DFT results

gupeiite (Fe$_{3}$Si), (110) surface plane, 4.0 Å film | PBEsol | net spin moment: 1.7 μ_B/atom
Co$_{2}$FeSe$_{4}$(001) in C2/m, 16.1 Å film | PBE | net spin moment: 0.2 μ_B/atom
BaMnO$_{6}$SrZr in Pmmm | PBEsol (remark: not the ground state) | net spin moment: 0.3 μ_B/atom
PtSiV(10$\bar{1}$0) in P6$_{3}$/mmc, 3.6 Å film | PBEsol | net spin moment: 0.0 μ_B/atom
Co2Cu2Al in I4/mmm | PBEsol | net spin moment: 0.3 μ_B/atom
Co(111) in Fm$\bar{3}$m, 14.2 Å film | PBE | net spin moment: 1.7 μ_B/atom
CeOPRu(100) in P4/nmm, 6.0 Å film | PBE | net spin moment: 0.1 μ_B/atom
L12 Pt3Fe in Pm-3m | r2SCAN (remark: not the ground state) | net spin moment: 1.2 μ_B/atom [experimental value: Fe0.25Pt0.75 (alloy, Fm-3m): saturation moment per atom = 0.94 μB (4.2 K, magnetization)]
GeMn$_{3}$ in Pm$\bar{3}$m | LDA | net spin moment: 1.3 μ_B/atom [experimental value: GeMn3 (D0_22, I4/mmm): saturation moment per atom = 0.23 μB (298 K, composition Mn3.4Ge)]
ordered FeSe$_{0.5}$Te$_{0.5}$(11$\bar{2}$0) in P$\bar{6}$m2, 7.8 Å film | PW91 | net spin moment: 1.0 μ_B/atom
GdNaO$_{2}$ in I4$_{1}$/amd | PBE | net spin moment: 1.8 μ_B/atom
Se$_{4}$SnV in P2/m, isolated sheet, 1 layer | vdW-DF-cx | net spin moment: 0.2 μ_B/atom
HfVO4 in P21, (001) surface, 5.0 Å film | PBEsol | net spin moment: 0.2 μ_B/atom
FeNiPt$_{2}$(110) in P4/mmm, 3.8 Å film | PBE | net spin moment: 1.2 μ_B/atom
hcp Ni in P63/mmc | WC | net spin moment: 0.6 μ_B/atom [experimental value: Ni (fcc, Fm-3m): saturation moment per atom = 0.61 μB]
MnGaGe in P4/nmm | PBEsol | net spin moment: 0.7 μ_B/atom [experimental value: saturation moment per atom = 0.553 μB (Cu2Sb type)]
Co$_{2}$Sb(100) in P4/nmm, 7.4 Å film | LDA | net spin moment: 0.7 μ_B/atom
CaMnO$_{6}$SrTi in Pmmm | r2SCAN | net spin moment: 0.3 μ_B/atom
post-perovskite CaIrO$_{3}$ | PBEsol | net spin moment: 0.1 μ_B/atom [experimental value: saturation moment per atom = 0.008 μB (polycrystal, 5 K, SQUID magnetometry)]
Cu$_{2}$NiPt(010) in Cm, 6.6 Å film | PBEsol | net spin moment: 0.1 μ_B/atom
Cu3Au-type Pt$_{3}$V(111), 6.8 Å film | r2SCAN | net spin moment: 0.4 μ_B/atom
NiAs-type CrSb | PBE | net spin moment: 1.4 μ_B/atom
L10 FeNi(110), 7.1 Å film | PBE | net spin moment: 1.7 μ_B/atom
N$_{2}$NbV(11$\bar{2}$0) in P$\bar{6}$m2, 7.1 Å film | PBEsol | net spin moment: 0.2 μ_B/atom